Simulation summary

an optimally tuned hybrid (PBE-based, with a spin-orbit correction) predicts that orthorhombic CuScSnS3 (space group Cmc21) has a theoretical excess of the least direct gap over the band gap, by the optimally tuned hybrid of 0.17 eV.
r2SCAN+U gives La2MnTiO6 (space group P21/c) a shear modulus of 72 GPa and a Young's modulus of 188 GPa.
r²SCAN gives Hf2InC MAX phase (space group P63/mmc) a formation energy of -0.82 eV/atom.
a thermal average over PBEsol's bands (fitted to HSE06's) predicts that SrAs2O6 (space group P-31m) has an electrons' conductivity mass on HSE06's bands of 0.468 mₑ.
r²SCAN gives hexagonal LaAg2Zn3 (space group P6/mmm) a bulk modulus of 85 GPa.
r2SCAN+rVV10 predicts that chalcopyrite AgAlTe2 has a volume of 30.3 Å³/atom. In the lab, it shows a volume of 29.31 Å³/atom (diffraction).
r²SCAN predicts that the (121) surface of HfTaRe (space group Imma) has a work function of 4.12 eV.
r²SCAN gives tetragonal VFe4Co (space group P4/mmm) a theoretical band gap of 0.00 eV.
LDA predicts that tetragonal GaSn2Bi (space group I-42d) has a formation energy of 0.08 eV/atom.
r2SCAN+U gives monoclinic NaV2O4 (space group C2/c) a volume of 11.9 Å³/atom. Experiment gives it a volume of 11.58 Å³/atom (293 K, diffraction).
vdW-DF-cx gives rucklidgeite (PbBi2Te4) (space group R-3m) a formation energy of -0.27 eV/atom. As measured, PbBi2Te4 (R-3m) has a formation enthalpy of -150 kJ/mol.
r2SCAN+DMFT at 600 K with a fixed double counting, paramagnetic, with an assumed rate for phonons gives CoRu8 (space group I4/mmm) (remark: with mostly assumed scattering) a resistivity at 600 K by DMFT of 11 μΩ cm and a Seebeck coefficient at 600 K by DMFT of 9.4 μV/K.
r²SCAN predicts that tetragonal Ba5Bi2O2 (space group P4/mmm) has a bulk modulus of 38 GPa.
HSE gives monoclinic PdSeO4 (space group C2/c) a formation energy of -0.54 eV/atom.
r2SCAN+rVV10 predicts that tetragonal Zn2SiSe4 (space group I-42m) has a lattice thermal conductivity along a at 300 K by the Boltzmann equation in r2SCAN of 6.54 W/(m K), a lattice thermal conductivity along b at 300 K by the Boltzmann equation in r2SCAN of 6.54 W/(m K), a lattice thermal conductivity along c at 300 K by the Boltzmann equation in r2SCAN of 10.01 W/(m K), a free path beyond which half of the heat is carried at 300 K by the Boltzmann equation in r2SCAN of 90.1 nm, a mean lattice thermal conductivity with one isotope of each element at 300 K by the Boltzmann equation in r2SCAN of 7.93 W/(m K) and a share of the heat-carrying phonons' scattering that is by four-phonon collisions at 300 K by the Boltzmann equation in r2SCAN of 8.9 %.
r2SCAN+rVV10, quasi-harmonic to first order predicts that orthorhombic ZnAl2GeN4 (space group Pmn21) has a mean linear thermal expansion at 300 K by r2SCAN of 3.8 10⁻⁶/K, a mean linear thermal expansion from 300 to 1000 K by r2SCAN of 5.4 10⁻⁶/K, a mean Grüneisen parameter at 300 K by r2SCAN of 0.89, a thermal pressure coefficient at 300 K by r2SCAN of 2.21 MPa/K, a thermal expansion along a at 300 K by r2SCAN of 4.5 10⁻⁶/K and a thermal expansion along b at 300 K by r2SCAN of 3.6 10⁻⁶/K.
HSE predicts that MgCr2O4 (space group Fd-3m) has a theoretical band gap of 4.76 eV. Experimentally, MgCr2O4 (Fd-3m) has a band gap of 3.1 eV (nanostructure).
r²SCAN gives orthorhombic BaMgZn2 (space group Pnma) a bulk modulus of 33 GPa.
r2SCAN+rVV10 predicts that Sb4Te3 (space group R-3m) has a density of 6.41 g/cm³, an energy above competing phases of 6 meV/atom, a cohesive energy of 2.76 eV/atom and a states at Fermi level of 0.03 per eV per atom.
DD-r2SCANH with spin-orbit coupling gives orthorhombic CuGaSeS (space group I212121) a theoretical band gap of 1.79 eV. As measured, CuGaSeS (I-42d) has a band gap of 2.08 eV (experimental value quoted from Samanta).
r2SCANh predicts that orthorhombic LaAsTe (space group Pnma) has a formation energy of -1.56 eV/atom.
r²SCAN predicts that monoclinic Mg3Ag6Ga (space group P21/m) has a density of 7.48 g/cm³, an energy above competing phases of 17 meV/atom, a cohesive energy of 2.65 eV/atom and a states at Fermi level of 0.26 per eV per atom.
r²SCAN gives hexagonal PrAuCd (space group P-62m) (remark: 4f levels left out) a theoretical band gap of 0.00 eV.
r2SCAN+rVV10 gives tetragonal ordered Cd0.25Zn0.75Se (space group I-42m) a formation energy of -0.80 eV/atom.